## SnNbHfB (P-3m1)
r²SCAN results
Sn 5p electron count per atom (filled states): 2.7
centre of gravity of the occupied Sn 5p states with respect to the Fermi energy: -2.95 eV
B 2p electron count per atom (filled states): 2.5
centre of gravity of the occupied B 2p states with respect to the Fermi energy: -2.46 eV

## Zn3Ti2Hf3 (Immm)
r²SCAN results
average net Bader charge per Hf atom: 0.75 e
average net Bader charge per Ti atom: 0.64 e
average net Bader charge per Zn atom: -1.18 e

## Zn2Y5 (C2/c)
r²SCAN results
μ_0M_s: 0.035 T
degree of spin polarisation at the Fermi energy: 36 %

## AgRhBa2 (P21/m)
r²SCAN results
real part of the relative permittivity at 633 nm: 2.1
ε″(633 nm): 17

## Zn3AuSr2Ge4 (P-4m2)
r²SCAN results
σ_abs/V for a small spherical nanoparticle in water at λ = 400–700 nm: 15 μm²/μm³
σ_abs/V for a small spherical nanoparticle in water at λ = 700–1350 nm: 6.5 μm²/μm³

## VUAgO6 (P21/c)
r²SCAN shifted to the HSE06 gap results
lowest photon energy with direct absorption coefficient α_dir ≥ 1 μm⁻¹: 3.41 eV
theoretical absorption threshold measured from the band-gap energy: 0.04 eV
lowest photon energy with direct absorption coefficient α_dir ≥ 10 μm⁻¹: 3.68 eV
direct-transition absorption coefficient α(589 nm): 0.00 per μm
ideal solar cell efficiency for a 0.5 μm thick absorber with direct absorption only: 1.6 %

## C18H33N3O5 (P1)
r²SCAN+rVV10 results
E_form: -0.3 eV per atom

## CeCr4Se8 (R-3m)
r²SCAN results
theoretical band-gap energy: 0.0 eV

## Fe2RaS3 (Amm2)
r²SCAN results
average volume of radium atoms by Bader partitioning: 31.4 Å^3
average volume of iron atoms by Bader partitioning: 11.7 Å^3
average volume of sulfur atoms by Bader partitioning: 28.3 Å^3

## Ca2CuP (Amm2)
r²SCAN results
nearest-neighbour bond length d(Cu–P): 2.44 Å
nearest-neighbour bond length d(Ca–Cu): 2.95 Å

## Ag5ZnGa4 (C2/m)
r²SCAN results
volume per atom: 18 Å^3/atom

## LaLiFr2I6 (Fm-3m)
r²SCAN+rVV10 results
La 5d electron count per atom (filled states): 1.8
La 4f electron count per atom (filled states): 0.2
DOS-weighted average of E − E_VBM over occupied La 4f states: -0.75 eV
I 5p electron count per atom (filled states): 5.5
DOS-weighted average of E − E_VBM over occupied I 5p states: -1.18 eV

## Ta (P-421m)
r²SCAN results
CIE 1976 lightness: 82
CIE a*: -1
CIELAB yellow-blue coordinate b*: 3
chroma C*: 3

## VCr2AlO6 (R3)
r²SCAN+U shifted to the HSE06 gap results
lowest photon energy with direct absorption coefficient α_dir ≥ 1 μm⁻¹: 3.14 eV
theoretical absorption threshold measured from the band-gap energy: 0.05 eV
lowest photon energy with direct absorption coefficient α_dir ≥ 10 μm⁻¹: 4.12 eV
direct-transition absorption coefficient α(589 nm): 0.00 per μm
ideal solar cell efficiency for a 0.5 μm thick absorber with direct absorption only: 2.0 %

## Sr2P2TeO9 (P-1)
r²SCAN results
me* (16° from [1−10]): 0.96 m_0
me* (11° from [110]): 1.7 m_0
effective electron mass along c*: 31 m_0

## C12H12Cl6Cu2Zr (P21/m)
r²SCAN+rVV10 results
E_above_hull: 93 meV/atom
cohesive energy of the solid: 4.75 eV per atom
crystallographic density Dx: 2.27 g/cm^3

## monoclinic KFeSO4F
r²SCAN+U results
volume per atom: 14 Å^3/atom
expt.: KFeSO4F (Pna21): volume 14.60 Å³/atom (295 K, diffraction)

## AlCu5Sc6 (Cmmm)
r²SCAN results
E_form: -0.3 eV per atom

## Zn2Au2Y3Si4 (Immm)
r²SCAN results
interband contribution to ε2 at 3 eV: 15
interband contribution to ε2 at 5 eV: 9.1

## TcKCsF6 (P-31c)
r²SCAN shifted to the HSE06 gap results
lowest photon energy with direct absorption coefficient α_dir ≥ 1 μm⁻¹: 7.35 eV
theoretical absorption threshold measured from the band-gap energy: 2.81 eV
lowest photon energy with direct absorption coefficient α_dir ≥ 10 μm⁻¹: 7.73 eV
direct-transition absorption coefficient α(589 nm): 0.00 per μm
ideal solar cell efficiency for a 0.5 μm thick absorber with direct absorption only: 0.0 %

## Al8MgLa3 (R3m)
r²SCAN results
spectral width of the indefinite-permittivity range: 0.00 eV
mean ε2 over 800–2500 nm (interband only, no Drude term): 60

## GaZr2Y2Sb (I4mm)
r²SCAN results
mean Zr spin magnetic moment including the spin polarization it induces: 0.89 μ_B

## PaBiBa2O6 (Fm-3m)
r²SCAN results
nearest-neighbour bond length d(Pa–O): 2.16 Å
nearest-neighbour bond length d(Bi–O): 2.31 Å
nearest-neighbour bond length d(Ba–O): 3.16 Å

## Ag8SiS6 (Pmn21)
r²SCAN results
average volume of silver atoms by Bader partitioning: 19.0 Å^3
average volume of silicon atoms by Bader partitioning: 5.8 Å^3
average volume of sulfur atoms by Bader partitioning: 23.3 Å^3